{"formula": "4H-ZnS", "sg": "P63mc", "case": "at 7.5 GPa", "experiment": "ZnS (4-layer polytype, P63mc) at ambient pressure: volume 19.81 Å³/atom (diffraction)", "xc": "Stillinger-Weber (force field)", "atomic volume [Å^3/atom]": 18.6}